First-principles data

SevenNet-l3i5 (machine-learned potential) gives hexagonal Mn3Sn in No. 194 (pressure: 2 GPa) a c44 of 62.64 GPa, a Voigt-Reuss-Hill Poisson ratio ν_VRH of 0.294, a v_L (polycrystal) of 4.834 km/s, a shear sound speed (polycrystalline) of 2.611 km/s and a θ_D from elastic constants of 360.0 K. Experiment gives Mn3Sn (hexagonal kagome, antiferromagnetic, P63/mmc) at ambient pressure a C44 of 52 GPa (single crystal, 300 K, resonant ultrasound spectroscopy).

PET-MAD-S 1.6 (machine-learned potential) predicts that Hg2SnS2Te in No. 139 has a c44 of 14.25 GPa, a Voigt-Reuss-Hill Poisson ratio ν_VRH of 0.337, a v_L (polycrystal) of 3.081 km/s, a shear sound speed (polycrystalline) of 1.527 km/s and a θ_D from elastic constants of 173.8 K.

MACE-MPA-0+D3(BJ) (machine-learned potential) predicts that Mg2CuGaSe4 in I-4 has a c44 of 29.41 GPa, a Voigt-Reuss-Hill Poisson ratio ν_VRH of 0.346, a v_L (polycrystal) of 4.383 km/s, a shear sound speed (polycrystalline) of 2.127 km/s and a θ_D from elastic constants of 247.5 K.

SevenNet-l3i5 (machine-learned potential) predicts that LiRuBi2O6 in No. 146 (remark: not the ground state) has a c44 of 28.85 GPa, a Voigt-Reuss-Hill Poisson ratio ν_VRH of 0.243, a v_L (polycrystal) of 3.380 km/s, a shear sound speed (polycrystalline) of 1.970 km/s and a θ_D from elastic constants of 275.5 K.

SevenNet-0 (machine-learned potential) predicts that Co5PtCu in No. 107 has a c44 of 69.47 GPa, a Voigt-Reuss-Hill Poisson ratio ν_VRH of 0.371, a v_L (polycrystal) of 5.038 km/s, a shear sound speed (polycrystalline) of 2.280 km/s and a θ_D from elastic constants of 336.7 K.

GGA-PBEsol gives RhGa2 in No. 225 (at the lattice parameters of RhSn2) a c44 of 20.03 GPa, a Voigt-Reuss-Hill Poisson ratio ν_VRH of 0.166, a v_L (polycrystal) of 2.661 km/s, a shear sound speed (polycrystalline) of 1.685 km/s and a θ_D from elastic constants of 199.7 K.

SevenNet-0 (machine-learned potential) gives NiCo2Ga3 in P4/mmm (remark: doubtful: it relaxed to a cell whose proportions differ from the given one's by over 8%) a c44 of 75.85 GPa, a Voigt-Reuss-Hill Poisson ratio ν_VRH of 0.377, a v_L (polycrystal) of 5.103 km/s, a shear sound speed (polycrystalline) of 2.265 km/s and a θ_D from elastic constants of 331.7 K.

MACE-MPA-0+D3(BJ) (machine-learned potential) gives Na2H4InO4Cl in No. 129 a c44 of 17.47 GPa, a Voigt-Reuss-Hill Poisson ratio ν_VRH of 0.336, a v_L (polycrystal) of 3.997 km/s, a shear sound speed (polycrystalline) of 1.987 km/s and a θ_D from elastic constants of 279.0 K.

MACE-MPA-0 (machine-learned potential) gives Ba2OsBiO6 in No. 148 (remark: doubtful: the cell is unstable against strain in DFT) a c44 of 38.26 GPa, a Voigt-Reuss-Hill Poisson ratio ν_VRH of 0.406, a v_L (polycrystal) of 4.518 km/s, a shear sound speed (polycrystalline) of 1.795 km/s and a θ_D from elastic constants of 240.9 K.

Stillinger-Weber (force field) gives Cd4HgZnS6 in No. 156 (at the lattice parameters of Cd4HgZnSe6) a c44 of 29.64 GPa, a Voigt-Reuss-Hill Poisson ratio ν_VRH of 0.213, a v_L (polycrystal) of 4.412 km/s, a shear sound speed (polycrystalline) of 2.664 km/s and a θ_D from elastic constants of 292.9 K.

HSE predicts that BaAl2Fe2O7 in No. 176 (pressure: 4.5 GPa) has a c44 of 74.07 GPa, a maximum local spin moment of 4.170 μ_B, a Voigt-Reuss-Hill Poisson ratio ν_VRH of 0.305, a v_L (polycrystal) of 7.626 km/s, a shear sound speed (polycrystalline) of 4.038 km/s and a θ_D from elastic constants of 583.8 K.

PET-OMat-S (machine-learned potential) gives Ti3FeRh2 in No. 123 a c44 of 56.82 GPa, a Voigt-Reuss-Hill Poisson ratio ν_VRH of 0.350, a v_L (polycrystal) of 5.756 km/s, a shear sound speed (polycrystalline) of 2.766 km/s and a θ_D from elastic constants of 381.5 K.

PET-OMAD-S (machine-learned potential) predicts that AgSbSeS in No. 160 has a c44 of 23.79 GPa, a Voigt-Reuss-Hill Poisson ratio ν_VRH of 0.362, a v_L (polycrystal) of 3.841 km/s, a shear sound speed (polycrystalline) of 1.787 km/s and a θ_D from elastic constants of 215.6 K.

MACE-MPA-0 (machine-learned potential) gives Ta3IrNi3Si5 in No. 160 a c44 of 24.93 GPa, a Voigt-Reuss-Hill Poisson ratio ν_VRH of 0.416, a v_L (polycrystal) of 4.728 km/s, a shear sound speed (polycrystalline) of 1.796 km/s and a θ_D from elastic constants of 243.6 K.

PET-OMat-S (machine-learned potential) predicts that BAl3SbAs3 in P3m1 has a c44 of 31.32 GPa, a Voigt-Reuss-Hill Poisson ratio ν_VRH of 0.288, an empirical Vickers hardness estimate of 4.969 GPa, a v_L (polycrystal) of 5.253 km/s, a shear sound speed (polycrystalline) of 2.864 km/s and a θ_D from elastic constants of 336.0 K.

MACE-MPA-0 (machine-learned potential) predicts that Fe4CuPd2Ni in P4/mmm has a c44 of 96.87 GPa, a Voigt-Reuss-Hill Poisson ratio ν_VRH of 0.329, a v_L (polycrystal) of 5.069 km/s, a shear sound speed (polycrystalline) of 2.557 km/s and a θ_D from elastic constants of 364.4 K.

GGA-PBEsol gives TaRuNi4 in No. 216 a c44 of 133.9 GPa, a maximum local spin moment of 0.311 μ_B, a Voigt-Reuss-Hill Poisson ratio ν_VRH of 0.292, a v_L (polycrystal) of 6.029 km/s, a shear sound speed (polycrystalline) of 3.269 km/s and a θ_D from elastic constants of 476.9 K.

r²SCAN gives In5AlAs4Sb2 in P3m1 a c44 of 23.72 GPa, a Voigt-Reuss-Hill Poisson ratio ν_VRH of 0.287, an empirical Vickers hardness estimate of 4.021 GPa, a v_L (polycrystal) of 4.086 km/s, a shear sound speed (polycrystalline) of 2.234 km/s and a θ_D from elastic constants of 239.6 K.

MACE-MPA-0 (machine-learned potential) predicts that Hf3Ti3CoSeS in No. 174 has a c44 of 69.37 GPa, a Voigt-Reuss-Hill Poisson ratio ν_VRH of 0.322, a v_L (polycrystal) of 4.736 km/s, a shear sound speed (polycrystalline) of 2.425 km/s and a θ_D from elastic constants of 317.7 K.

GGA-PBEsol gives Bi2SiN2O2 in No. 164 a c44 of -3.96 GPa and a median energy of optical excitations of 4.174 eV.

PET-OMat-S (machine-learned potential) gives Ac2S2Te in P-3m1 a c44 of 27.73 GPa, a Voigt-Reuss-Hill Poisson ratio ν_VRH of 0.324, a v_L (polycrystal) of 3.440 km/s, a shear sound speed (polycrystalline) of 1.756 km/s and a θ_D from elastic constants of 181.6 K.

MACE-MPA-0 (machine-learned potential) predicts that Ni5CuAl4 in No. 123 has a c44 of 115.7 GPa and a Voigt-Reuss-Hill Poisson ratio ν_VRH of 0.334.

PET-OMAD-S (machine-learned potential) gives Cd6Mg2Se5Te3 in P3m1 a c44 of 11.78 GPa, a Voigt-Reuss-Hill Poisson ratio ν_VRH of 0.362, a v_L (polycrystal) of 3.453 km/s, a shear sound speed (polycrystalline) of 1.604 km/s and a θ_D from elastic constants of 173.2 K.

PET-OMAD-S (machine-learned potential) predicts that ordered GaP0.375Sb0.625 in No. 156 has a c44 of 25.45 GPa, a Voigt-Reuss-Hill Poisson ratio ν_VRH of 0.278, an empirical Vickers hardness estimate of 4.454 GPa, a v_L (polycrystal) of 4.297 km/s, a shear sound speed (polycrystalline) of 2.382 km/s and a θ_D from elastic constants of 269.7 K.